Simulation summary

DFT (PBE) predicts that MnPdGa in P-62m has a formation energy from the elements of -0.30 eV/atom.

DFT (PBE) gives ZnGeO2 in Cmc21 a density ρ of 5.755 g/cm³, an average nearest-neighbor distance ⟨d_NN⟩ of 1.911 Å, an a of 4.343 Å, a cell length b of 4.829 Å, a length of lattice vector c of 9.357 Å and an avg. NN distance at the Zn site (5 neighbors) of 2.224 Å.

DFT (PBEsol) gives a nanosheet of Au2AlGaSe2Te2 (remark: doubtful) a VBM depth below vacuum of 5.58 eV.

DFT (PBE) gives CuHfN2 in P3m1 (remark: without LO-TO splitting) a highest Γ-point phonon frequency of 627 cm⁻¹.

DFT (PBEsol) gives rock-salt potassium bromide in Fm-3m a Hill-averaged Poisson ratio of 0.276, a polycrystalline longitudinal sound velocity of 3.064 km/s, a polycrystalline shear wave velocity of 1.706 km/s and a Debye temperature Θ_D from the average sound velocity of 172.7 K. When it is measured, the Poisson's ratio is 0.275 (rock salt, 300 K, Hill average of single-crystal constants, ultrasonic pulse), the longitudinal speed of sound is 3.08 km/s (298 K), the transverse speed of sound is 1.696 km/s (rock salt, single crystal, 300 K, Hill average of single-crystal constants, ultrasonic pulse) and the Debye temperature is 177 K (calorimetric, low-temperature limit).

r2SCAN meta-GGA predicts that HfZrN2 in P4/mmm has a volume of 11.8 Å³ per atom.

DFT (PBEsol) gives ZrTi2N3 in P-3m1 ((0001) biaxial strain, ε = -3%) a lattice strain Δd/d_0 of the (0001) planes of 2.458 %.

DFT (PBEsol) predicts that CsCl-type ruthenium aluminide (remark: without LO-TO splitting) has a highest Γ-point phonon frequency of 322 cm⁻¹.

HSE06@PBE predicts that RbAlSiO4 in P63 (uniaxial strain ∥ [11-20]: +3%, transverse dimensions constant) has a theoretical direct gap E_g,dir of 6.104 eV.

PBE+U gives Li4Nb3V5O16 in Cm an a of 10.50 Å, a cell length b of 6.027 Å, a length of lattice vector c of 9.856 Å and a β (conventional cell) of 91.10 degrees.

GW (G0W0@PBE) predicts that Sb2Se2Te in R-3m ((0001) biaxial strain, ε = +2%) has a theoretical energy band gap of 0.27 eV.

GFN1-xTB (tight binding) predicts that Nb2S3Se in P3m1 (remark: doubtful: it relaxed to a cell whose proportions differ from the given one's by over 8%) has a volume of 16.5 Å³ per atom.

WC predicts that ScAlN2 in P4/mmm ((001) biaxial strain, ε = -1%) has an E_strain of 3.093 meV/atom and a direction-averaged in-plane stress σ_ip (positive for tension) of -4.904 GPa.

PBE+D3(BJ) predicts that WMo3S8 in Cm (+1% axial strain in the [010] direction) has a maximum first-shell W–neighbour separation r_max of 2.410 Å and a ⟨ε_⊥⟩ of -0.208 %.

WC predicts that sodium bismuth fluoride in R-3m has a theoretical energy band gap of 4.40 eV.

DFT (PBE) predicts that β-silver telluride in P21/c ((010) biaxial strain, ε = +0.8%) has a volume of 23.6 Å³ per atom. When unstrained Ag2Te (P21/c) is measured, the volume is 22.56 Å³/atom (297 K, diffraction).

AM05 gives Hf3ZrSe8 in P-42m (remark: doubtful) a directionally averaged hole effective mass (harmonic mean) of 0.685 m0.

MACE-MPA-0 (machine-learned potential) gives Cs2LiBiBr6 in Fm-3m (-1% axial strain in the [111] direction) an E_strain of 0.248 meV/atom and a uniaxial stress (+ tensile, − compressive) of -0.220 GPa.

DFT (PBEsol) predicts that BeGeP2 in I-42d has a theoretical direct gap E_g,dir of 1.109 eV.

PET-OMAD-S+D3(BJ) (machine-learned potential) gives ZnHgSSe in R3m ((0001) biaxial strain, ε = +0.5%) an E_strain of 0.389 meV/atom and a direction-averaged in-plane stress σ_ip (positive for tension) of 0.532 GPa.

DFT (PBEsol) predicts that InGaAl2O6 in Cm ((010) biaxial strain, ε = +1.5%) has a maximum first-shell Ga–neighbour separation r_max of 1.885 Å and a lattice strain Δd/d_0 of the (010) planes of -0.840 %.

DFT (PBEsol) gives Ti2SiGe in Pmmm (-0.75% biaxial strain in the (001) plane) a maximum first-shell Si–neighbour separation r_max of 2.883 Å and a lattice strain Δd/d_0 of the (001) planes of 0.885 %.

DFT (PBE) gives Al3P2As in P3m1 an electron effective mass m* of 0.33 m0.

BLYP predicts that hcp La in P63/mmc has a theoretical energy band gap of 0.00 eV. As measured, La (fcc, Fm-3m) has a band gap of 0 eV (a metal, no gap).